Simulation summary

We ran GGA-PBE on monoclinic ordered Sn₀.₇₅Ge₀.₂₅O₂ in C2/m and found that its calculated band gap is 0.98 eV.
When cubic Cd3 Ta1 in Pm3̄m (+1% isotropic strain within the (001) plane) is calculated with r²SCAN, the calculated band gap is 0.00 eV.
We ran HSE06 on tetragonal Cs1 F6 Rb2 Sc1 in I4/m (+2.4% isotropic strain within the (110) plane) and found that its calculated band gap is 7.91 eV.
When hexagonal Cu1 Hg1 Na1 in P6̄m2 is calculated with GGA-PBE, the calculated band gap is 0.00 eV.
We ran LDA on HfZrSe2Te2 in P2/m (-1.2% uniaxial strain along [001]) and found that its calculated band gap is 0.00 eV.
When zinc-blende AlP in F4̄3m is calculated with LDA+SOC, the calculated band gap is 1.44 eV. In experiments on AlP (F-43m), the band gap is 2.45 eV (zincblende, 298 K, indirect).
We ran GGA-PBEsol on wurtzite BeTe ((0001)-plane biaxial strain: -2.25%, cell clamped out of plane) and found that its calculated band gap is 1.82 eV. When unstrained BeTe (zinc blende, F-43m) is measured, the band gap is 2.8 eV (300 K, indirect, optical reflection).
We ran HSEsol on ZrTiO4 in Pmn21 and found that its calculated band gap is 3.60 eV. As measured, ZrTiO4 (alloy, Pbcn) has a band gap of 3.65 eV (diffuse reflectance at room temperature).
When orthorhombic O6 Si2 Zr1 in C222 (-1.5% isotropic strain within the (100) plane) is calculated with LDA, the calculated band gap is 4.97 eV.
We ran TPSS on tetragonal As1 Fe2 Li2 P1 in P4mm and found that its calculated band gap is 0.00 eV.
We ran GFN1-xTB (tight binding) on trigonal Se7 Te1 W2 Zr2 in P3m1 (remark: doubtful: it relaxed to a cell whose proportions differ from the given one's by over 8%) and found that its calculated band gap is 0.00 eV.
When rhombohedral Al1 O3 Sc1 in R32 is calculated with GGA-PBE, the calculated band gap is 4.34 eV.
When InGa2AlO6 in R3 (-1.5% biaxial strain in the (0001) plane) is calculated with PBE0@PBE, the calculated band gap is 4.94 eV.
We ran HSE06@PBE on trigonal Pb2 S1 Se1 Te2 Zn2 in P3m1 and found that its calculated band gap is 1.05 eV.
We ran HSE06 on monoclinic In1 N3 Sc2 in C2/m (sheared by +1.8% between the [010] and [001] axes) and found that its calculated band gap is 2.62 eV.
We ran GW (G0W0@PBE) on full-Heusler NbFe2Al in Fm-3m and found that its calculated band gap is 0.00 eV.
When orthorhombic Bi1 Hf2 K1 O6 in Pmm2 (+1.5% uniaxial deformation along [010]) is calculated with HSE06@PBE, the calculated band gap is 4.80 eV.
When rhombohedral Ca3 O6 W1 in R3̄ (at 8 gigapascals) is calculated with PBE0@PBE, the calculated band gap is 6.04 eV. Measurements on Ca3 O6 W1 (P21/c) at ambient pressure find a band gap of 3.6 eV (powder, diffuse reflectance).
When cubic ordered Al₀.₇₅Ga₀.₂₅P in P4̄3m is calculated with PBE+D3(BJ), the calculated band gap is 1.64 eV.
We ran HSE06 on MgMnSSe in R3m (remark: not the ground state) and found that its calculated band gap is 2.01 eV.
When trigonal ordered InSe₀.₇₅S₀.₂₅ in P3m1 (ordered, space group P3m1, 17% unlike pairs) is calculated with HSE06@PBE, the calculated band gap is 1.00 eV.
When rhombohedral Cd1 O3 Zn2 in R3 (at 5 gigapascals) is calculated with GLLB-SC, the calculated band gap is 1.54 eV.
When monoclinic Ge2 O8 Si1 Sn1 in P2/m (sheared by +1.12% between the [001] and [010] axes) is calculated with HSE06@PBE, the calculated band gap is 3.21 eV.
We ran GGA-PBEsol on monoclinic Al1 As5 Ga7 P3 in Pm (+1% isotropic strain within the (001) plane) and found that its calculated band gap is 0.81 eV.
When rhombohedral ordered Mg₃Sb₁.₅As₀.₅ in R3̄m (at 1 gigapascals) is calculated with HSE06@PBE, the calculated band gap is 0.73 eV.
When orthorhombic O3 Ru1 Sr1 in Cmcm (at 5 gigapascals) is calculated with r²SCAN+rVV10, the calculated band gap is 0.00 eV. Experiment gives O3 Ru1 Sr1 (Pnma) at ambient pressure a band gap of 0 eV (a metal, no gap).
When trigonal Mg1 Se3 Zn2 in P3m1 is calculated with HSE06@PBE, the calculated band gap is 2.55 eV.
We ran PBE+D3(BJ) on CsRbPb2I6 in P4/mmm and found that its calculated band gap is 1.24 eV.
We ran HSE06@PBE on hexagonal Ca1 Cl1 F1 in P6₃/mmc (+1.5% uniaxial deformation along [11̄00]) and found that its calculated band gap is 7.16 eV.
When orthorhombic As2 B4 P1 Sb1 in Pmm2 is calculated with PBE0@PBE, the calculated band gap is 1.97 eV.
We ran LDA on tetragonal Bi1 O2 Y2 in I4/mmm (+1.5% isotropic strain within the (001) plane) and found that its calculated band gap is 0.00 eV. As measured, unstrained Bi1 O2 Y2 (I4/mmm) has a band gap of 0 eV (a metal, no gap).
We ran LDA on rhombohedral ordered AlAs₀.₅Sb₀.₅ in R3m and found that its calculated band gap is 0.23 eV.